Task: estimate the DFT-LDA result for Li5Cl3Br2 in R-3m.
Answer: volume 16.7 Å³ per atom

Task: estimate the r2SCAN meta-GGA result for WV2RuO10 in #31.
Answer: volume 15.4 Å³ per atom

Q: What does GFN1-xTB (tight binding) give for Al2Ga2As3Sb in #25?
A: The volume is 23.8 Å³ per atom.

Task: estimate the PBE+D3(BJ) result for beta-zirconium chloronitride.
Answer: volume 17.2 Å³ per atom
Experiment gives it a volume of 17.29 Å³/atom (diffraction).

Q: What does PBE+D3(BJ) give for Bi2Te3 in R-3m?
A: The volume is 33.6 Å³ per atom.
When it is measured, the volume is 33.87 Å³/atom (diffraction).

Task: estimate the PET-MAD-S 1.6 (machine-learned potential) result for Mo3WC4 in #44.
Answer: volume 10.4 Å³ per atom

Q: What does DFT-LDA give for Pd2HgCoO4 in C2/m?
A: The volume is 12.3 Å³ per atom.

Task: estimate the PBE+D3(BJ) result for SnPb3O4 in #6.
Answer: volume 18.8 Å³ per atom